Simulation summary

We ran optB86b-vdW on TiCr2 [Fd-3m] (remark: without LO-TO splitting) and found that its highest optical phonon frequency at Γ is 421 cm⁻¹.
We ran LDA on strontium gold copper germanide (SrAuCuGe2) [I-4m2] (remark: without LO-TO splitting) and found that its highest optical phonon frequency at Γ is 235 cm⁻¹.
When Ge4SnSSe4 [R3m] (+2.25% uniaxial strain along [1-100], other dimensions held) is calculated with PBEsol (remark: without LO-TO splitting), the highest optical phonon frequency at Γ is 227 cm⁻¹.
When ordered In0.5Al0.5BN2 [Pm] is calculated with PBEsol (remark: without LO-TO splitting), the highest optical phonon frequency at Γ is 1070 cm⁻¹.
When ordered Ga0.4Al0.6P0.4Sb0.6 [R3m] (at 1.5 GPa) is calculated with HSE12s (remark: without LO-TO splitting), the highest optical phonon frequency at Γ is 402 cm⁻¹.
When intermetallic Ni2Al [Cmc2_1] (at 10 GPa) is calculated with PBEsol (remark: without LO-TO splitting), the highest optical phonon frequency at Γ is 405 cm⁻¹.
In experiments on unstrained Ni2SiO4 (Fd-3m), the highest zone-centre phonon is 848 cm⁻¹ (Raman). When Ni2SiO4 [Fd-3m] (+3% biaxial strain in the (111) plane, other dimensions held) is calculated with HSE06 (remark: without LO-TO splitting), the highest optical phonon frequency at Γ is 794 cm⁻¹.
When InGa5P5Sb [P3m1] (on the lattice of InGa5As5Sb) is calculated with r2SCAN (remark: without LO-TO splitting), the highest optical phonon frequency at Γ is 338 cm⁻¹.